Computed values

At the MACE-MPA-0+D3(BJ) (machine-learned potential) level, cubic perovskite BaZrO3 (-1% biaxial strain parallel to (110)) shows a strain energy of 2.885 meV atom⁻¹ and an average in-plane normal stress (+ tensile, − compressive) of -3.099 GPa.

At the rigid-ion Morse (force field) level, kyanite (Al2SiO5) (uniaxial strain ε = +1% along [001]) shows a cell volume per atom of 9.1 Å³ per atom. Experiment gives unstrained Al2SiO5 (P-1) a volume of 9.14 Å³/atom (diffraction).

According to SCAN, IrCoNiSi6 (space group No. 107) has a density of states within about 0.2 eV of the Fermi energy of 0.279 states/eV per atom.

At the MACE-MPA-0 (machine-learned potential) level, Tl2Ba2CuO6 (space group No. 139) (+2.25% biaxial strain parallel to (100)) shows a cell volume per atom of 17.2 Å³ per atom. Measurements on unstrained Tl2Ba2CuO6 (Cmce) find a volume of 15.87 Å³/atom (diffraction).

At the PBEsol+D3 level, PbGeO3 (space group No. 221) (uniaxial strain ε = +2% along [001]) shows a cell volume per atom of 11.4 Å³ per atom. Measurements on unstrained PbGeO3 (R-3) find a volume of 17.08 Å³/atom (293 K, diffraction).

According to SCAN, WSi3C4 (space group No. 156) has a computed E_gap of 0.00 eV.

At the DFT (r2SCAN) level, Y4PO4I (space group C2/m) shows a cell volume per atom of 18.4 Å³ per atom.

At the DFT (r2SCAN) level, K2SeBr6 (space group No. 225) (uniaxial strain ε = +2% along [111]) shows a strain energy of 0.849 meV atom⁻¹ and a uniaxial stress (+ tensile, − compressive) of 0.442 GPa.